DFT results

According to PET-OMAD-S (machine-learned potential), cubic Al3GeN (Pm-3m, #221) (P = 12 GPa) has a V/N of 12.4 Å³ per atom.
According to r2SCAN meta-GGA, Sn6Si3C (I-4m2) has an enthalpy of formation of 0.41 eV per atom.
At the HSE06 hybrid DFT level, tetragonal MgCdHg2Te4 (I-42m, #121) shows a V/N of 34.9 Å³ per atom.
At the MS-PBEl level, tetragonal CoPt3Ni4 (P4/mmm, #123) (remark: doubtful: it includes the strain energy of another functional's geometry) shows an enthalpy of formation of -0.09 eV per atom.
At the r²SCAN+D3(BJ) level, bismuthinite (Bi2S3) (Pnma, #62) shows a theoretical minimum direct energy gap of 1.682 eV. In the lab, Bi2S3 (Pnma) shows a smallest direct gap of 1.7 eV (electrodeposited film).
According to r2SCAN meta-GGA, tetragonal Zn2VSe4 (I-4, #82) (+2.4% (001) biaxial strain) has an average DOS within approximately ±0.2 eV of the Fermi level of 0.286 states/eV per atom, a spin polarisation near the Fermi level of 100 %, a max. atomic spin moment m_s of 1.260 μ_B, a strain-induced change in total energy of 4.513 meV/atom and a ⟨σ_∥⟩ (tension positive) of 1.276 GPa.
At the DFT (PBEsol) level, Li2RhGa (F-43m) (+2.4% biaxial strain in the (001) plane) shows a V/N of 13.4 Å³ per atom. In experiments on unstrained Li2RhGa (F-43m), the volume is 13.72 Å³/atom (diffraction).
At the DFT (PBEsol) level, monoclinic TiPdAu6 (C2/m, #12) (under uniaxial strain of -1% in the [100] direction) shows an average DOS within approximately ±0.2 eV of the Fermi level of 0.584 states/eV per atom, a strain-induced change in total energy of 0.421 meV/atom and a uniaxial normal stress (compression negative) of -0.885 GPa.
According to M06-SX, monoclinic SnSb2O6 (C2/c, #15) (-1.6% (001) biaxial strain) has a theoretical minimum direct energy gap of 0.754 eV.
At the HSE06 hybrid DFT level, CuInTe2 (I-42d) (+2% biaxial strain in the (001) plane, other dimensions held) shows a ⟨d_NN⟩ of 2.701 Å, a shortest center-to-vertex distance in the Cu coordination polyhedron of 2.654 Å and a d_max from Cu to its first coordination shell of 2.654 Å.
According to HSE06+D3(BJ), rhombohedral SnS2 (R-3m, #166) (P = 2 GPa) has a theoretical minimum direct energy gap of 2.477 eV. In the lab, SnS2 (P-3m1) at ambient pressure shows a smallest direct gap of 2.88 eV (optical measurement).
At the WC level, tetragonal CoPt3 (P4/mmm, #123) shows a V/N of 14.1 Å³ per atom. Experiment gives CoPt3 (Pm-3m) a volume of 14.06 Å³/atom (diffraction).
At the HSEsol+SOC level, tetragonal CoGe2 (P42/mnm, #136) (+1% (001) biaxial strain) shows a V/N of 15.9 Å³ per atom.
According to r²SCAN+D3(BJ)-ATM, rhombohedral Hf5C4O (R-3m, #166) has an average DOS within approximately ±0.2 eV of the Fermi level of 0.262 states/eV per atom.
According to MACE-MPA-0 (machine-learned potential), monoclinic ZrSnPtTe6 (Cm, #8) has a V/N of 32.3 Å³ per atom.
At the OFR2 level, tetragonal Pt4Cu3Al (I4/mmm, #139) (+2% (001) biaxial strain) shows an average DOS within approximately ±0.2 eV of the Fermi level of 0.358 states/eV per atom.